First-principles data

compound; space group; case; theory; remark; result; experimental value
SrO2; C2/c; at 5 GPa; PBEsol; -; mean atomic volume 13.1 A^3/atom; SrO2 (I4/mmm) at ambient pressure: volume 13.76 Å³/atom (diffraction)
tetragonal intermetallic V4WRu; P4/mmm, #123; -; r2SCAN; -; ρλ product along [001] 13.67 10⁻¹⁶ Ω m²; -
trigonal SrZn2F6 (strontium zinc fluoride); P-31m, #162; -1% uniaxial strain along [1-100]; optB88-vdW; -; theoretical Eg^dir 4.867 eV; -
Al3P2As; I-4m2; +1.5% biaxial strain in the (001) plane, other dimensions held; r2SCAN; without LO-TO splitting; top zone-centre optical mode 434 cm-1; -
tetragonal LaAgTe2 (lanthanum silver telluride); P-421m, #113; -; r2SCAN; doubtful; hole effective mass mh* harmonically averaged over directions 0.516 mₑ; -
cubic intermetallic CoW; Pm-3m, #221; on the lattice of CoFe; r2SCAN; -; "electronic density of states near the Fermi level (within about 0.2 eV) 0.696 states/eV per atom; spin polarization P close to the Fermi level 12.80 %; maximum site-projected spin moment 1.655 Bohr magnetons"; -
monoclinic SiO2; P21, #4; -; r2SCAN; -; theoretical Eg^dir 6.334 eV; SiO2 (P42/mnm): optical gap 8.75 eV (single crystal, 290 K, optical absorption threshold)
LiCdTeI; R3m; -; LDA; -; B0 29 GPa; -
monoclinic Mg3NCl2I; Pm, #6; -; PBEsol; -; softest optical mode frequency at q = 0 (negative if unstable) 53.60 cm-1; -
VPdGa; P-62m; -; LDA; doubtful: it includes the strain energy of another functional's geometry; ΔHf -0.25 eV/atom; -
Rb2NaAlCl6; Fm-3m; -; r2SCAN; -; mean atomic volume 25.6 A^3/atom; -
monoclinic Cd2PdPtH8 (cadmium palladium platinum hydride); C2/m, #12; -; HSE06; -; softest optical mode frequency at q = 0 (negative if unstable) -98.23 cm-1; -
In4Se5S; Cm; -; rVV10; -; "max. Γ phonon freq. (computed cell) 261.7 cm-1; ΔH_mix relative to In2S3 (Cm) and In2Se3 (Cm) 4.980 meV/atom"; -
tetragonal ordered In0.25Ga0.75Sb; P-4m2, #115; -; PBEsol+D3(BJ); without LO-TO splitting; top zone-centre optical mode 223 cm-1; -
CuZr2N; R-3m; -; HISS; -; "electronic density of states near the Fermi level (within about 0.2 eV) 0.305 states/eV per atom; ⟨vF⟩ 5.447 10⁵ m/s"; -
Ti4Bi2Sb5As; Amm2; -2.4% biaxial strain in the (010) plane; HSE06; -; "electronic density of states near the Fermi level (within about 0.4 eV) 0.268 states/eV per atom; energy relative to the unstrained structure 16.22 meV/atom; average in-plane stress (tensile positive) -5.325 GPa"; -
NaGaH; R-3m; -; MACE-MPA-0 (machine-learned potential); -; mean atomic volume 17.2 A^3/atom; -
Na2LaBiS4; P2/m; -; r2SCAN; -; average bond length from S to its 6 closest atoms 2.914 Å; -
orthorhombic ordered Mg0.2Cd0.4Zn0.4S; Imm2, #44; +1% biaxial strain in the (001) plane; PET-OMat-S (machine-learned potential); without LO-TO splitting; top zone-centre optical mode 366 cm-1; -
tetragonal Er2AsO2; I4/mmm, #139; -; PBEsol; -; ΔHf -2.53 eV/atom; -
Ir3PtAl4; Pmmm; -; optB86b-vdW; -; electronic density of states near the Fermi level (within about 0.2 eV) 0.216 states/eV per atom; -
tetragonal Fe2AlSi (iron aluminum silicide); P4/mmm, #123; -; MACE-MPA-0 (machine-learned potential); -; softest optical mode frequency at q = 0 (negative if unstable) 191.7 cm-1; -
Sr2MnO2Cl2; I4/mmm; -; r²SCAN+rVV10; -; mean atomic volume 18.3 A^3/atom; -
wurtzite CdS; -; +1% uniaxial strain along [0001]; AM05; doubtful; "relative permittivity εr (electronic contribution, averaged over directions) 6.103; long-wavelength refractive index n∞ averaged over polarisation directions 2.470"; "unstrained CdS (greenockite, P63mc): refractive index 2.506 (at 589 nm); unstrained CdS (wurtzite, P63mc): electronic permittivity 5.4"